Computed values

At the MS2 level, ScAlN2 (P4/mmm) (remark: doubtful: it includes the strain energy of another functional's geometry) shows an E<sub>form</sub> of -1.50 eV/atom. According to HSE, LaCuOS (P4/nmm, #129) (+2% biaxial strain parallel to (001), zero out-of-plane strain) has a calculated lowest direct band-gap energy E<sub>dir</sub> of 2.913 eV. When unstrained LaCuOS (tetragonal, P4/nmm) is measured, the band gap is 3.14 eV (direct). At the DFT-LDA level, a two-dimensional structure of GeSb<sub>2</sub>Te<sub>4</sub> (uniaxial strain ε<sub>xx</sub> = +1%, x ∥ shortest lattice vector) (remark: doubtful) shows an E<sub>vac</sub> − E<sub>CBM</sub> of 4.62 eV. At the GGA-PBE level, spinel ZnIn<sub>2</sub>O<sub>4</sub> (Fd-3m, #227) shows a calculated lowest direct band-gap energy E<sub>dir</sub> of 1.171 eV. According to PBEsol+D3(BJ), a two-dimensional structure of TlGaSe<sub>2</sub> (remark: doubtful) has an ionization energy of 5.30 eV. At the r²SCAN level, BaSrZr<sub>2</sub>O<sub>6</sub> (P4/mmm, #123) (biaxially strained by +2.4% in the (001) plane) (remark: doubtful) shows a hole effective mass m<sub>h</sub>* harmonically averaged over directions of 1.331 mₑ. At the revPBE level, GeSiO4 (Imm2) (at 7.5 GPa) shows a calculated lowest direct band-gap energy E<sub>dir</sub> of 4.545 eV. At the MACE-MPA-0 (machine-learned potential) level, Ti<sub>2</sub>SiGe<sub>3</sub> (C222, #21) (biaxially strained by +1% in the (001) plane) shows a V/N of 15.8 Å³ per atom. According to PBE+D3(BJ), Mo<sub>2</sub>S<sub>2</sub>SeTe (P3m1, #156) (biaxially strained by -1.2% in the (0001) plane) has a hole effective mass m<sub>h</sub>* harmonically averaged over directions of 0.918 mₑ, a strain energy per atom of 4.407 meV per atom and an average of the two in-plane principal stresses (tension taken as positive) of -2.925 GPa. According to GGA-PBEsol, Co2NiSn6 (P-3m1) has a density of states within about 0.2 eV of the Fermi energy of 0.368 states/eV per atom. According to Stillinger-Weber (force field), Cd<sub>3</sub>ZnSe<sub>4</sub> (Pmc2<sub>1</sub>, #26) has an energy relative to the P21 ordering of -0.752 meV per atom. According to GGA-PBEsol, Pb<sub>2</sub>STe (Pmm2, #25) (biaxially strained by +3% in the (100) plane) has a strain energy per atom of 12.20 meV per atom and an average of the two in-plane principal stresses (tension taken as positive) of 2.034 GPa. At the r²SCAN level, Hf3ZrN4 (Pm-3m) shows an E<sub>form</sub> of -1.90 eV/atom. At the HSE06@PBE level, CdTe (P6<sub>4</sub>22, #181) ([0001] axis strained uniaxially by +1%) (remark: doubtful: the step to a band edge, which was taken from another method's bands, may not hold here) shows a calculated lowest direct band-gap energy E<sub>dir</sub> of 0.998 eV. In experiments on unstrained CdTe (F-43m), the band gap is 1.5 eV (bulk). At the PET-OMAD-S (machine-learned potential) level, Cu<sub>8</sub>SbAs<sub>3</sub> (Amm2, #38) (remark: without LO-TO splitting) shows a top zone-centre optical mode of 236 cm^-1. At the PET-MAD-S 1.6 (machine-learned potential) level, TaSiGe<sub>2</sub> (R3m, #160) shows a lowest zone-center optical phonon frequency (negative if imaginary) of 26.03 cm^-1. At the MACE-MPA-0 (machine-learned potential) level, B2 NiMn shows an incompressibility of 159 GPa. At the rev-vdW-DF2 level, Si3C2Ge (P3m1) (at 1.5 GPa) shows a density of states within about 0.4 eV of the Fermi energy of 0.240 states/eV per atom. At the GGA-PBEsol level, Ru<sub>2</sub>FeV (Fm-3m, #225) shows a magnetization M of 1.04 μB/atom. At the LAK level, SnSiC<sub>2</sub> (Pmm2, #25) shows a density of states within about 0.2 eV of the Fermi energy of 0.297 states/eV per atom and a mean Fermi velocity ⟨v<sub>F</sub>⟩ of 7.023 10⁵ m/s. At the DFT-LDA level, Ba2TiSnO6 (Fm-3m) shows an E<sub>form</sub> of -3.07 eV/atom. At the HSE level, CuPt-ordered Ga<sub>2</sub>PAs ([0001] axis strained uniaxially by +0.8%) shows a calculated lowest direct band-gap energy E<sub>dir</sub> of 1.574 eV. Measurements on GaP0.5As0.5 (alloy, F-43m) find a smallest direct gap of 2.04 eV (polycrystal, 1e+17 carriers per cm³, 300 K, electroreflectance). At the SCAN level, NaAuO<sub>2</sub> (C2/m, #12) shows a calculated band gap E<sub>g</sub> of 1.70 eV. At the PBE+D3(BJ) level, NaBH<sub>8</sub>O<sub>7</sub> (P-1, #2) shows an effective mass of electrons of 2.53 mₑ. At the DFT-LDA level, Fe<sub>3</sub>CoPt<sub>3</sub>Ni<sub>5</sub> (Pmm2, #25) (remark: doubtful: it includes the strain energy of another functional's geometry) shows an E<sub>form</sub> of -0.06 eV/atom. At the DFT-LDA level, Pb<sub>2</sub>ZrTiO<sub>6</sub> (R3m, #160) (biaxially strained by +1% in the (0001) plane) shows a hole effective mass m<sub>h</sub>* harmonically averaged over directions of 0.633 mₑ. According to PBE+D3(BJ), orthorhombic Sb2Se3 (Pnma) (+3% biaxial strain in the (100) plane) has a V/N of 27.3 Å³ per atom. In the lab, unstrained Sb2Se3 (Pnma) shows a volume of 26.92 Å³/atom (diffraction). According to PET-OMat-S (machine-learned potential), CdSn<sub>2</sub>O<sub>5</sub> (Cmcm, #63) (-4.5% biaxial strain parallel to (001), zero out-of-plane strain) has a strain energy per atom of 64.69 meV per atom and an average of the two in-plane principal stresses (tension taken as positive) of -17.48 GPa. According to GGA-PBE, TiNb3Ni12 (Pmm2) has an E<sub>form</sub> of -0.33 eV/atom. At the GGA-PBEsol level, Ba2TiPbO6 (P4/mmm) (remark: doubtful) shows a ⟨ε<sub>∞</sub>⟩ of 6.298 and an isotropically averaged refractive index n(λ → ∞) of 2.510. At the MACE-MPA-0 (machine-learned potential) level, FeSi-type RuSi (P2<sub>1</sub>3, #198) (biaxially strained by +0.75% in the (110) plane) shows a V/N of 13.3 Å³ per atom. At the GGA-PBEsol level, wurtzite ZnS (P63mc) shows a static k value of 8.8. When ZnS (sphalerite, F-43m) is measured, the static permittivity is 8.3 (at 10^12 Hz).